Computed values

| compound | symmetry | method | atomic volume [Å³ per atom] | lab value |
|---|---|---|---|---|
| Au$_{2}$O | Pn$\bar{3}$m | PET-OMAD-S+D3(BJ) (machine-learned potential) | 16.7 | - |
| cassiterite (SnO$_{2}$) | - | DFT-PBE | 13.0 | volume = 11.91 Å³/atom (diffraction) |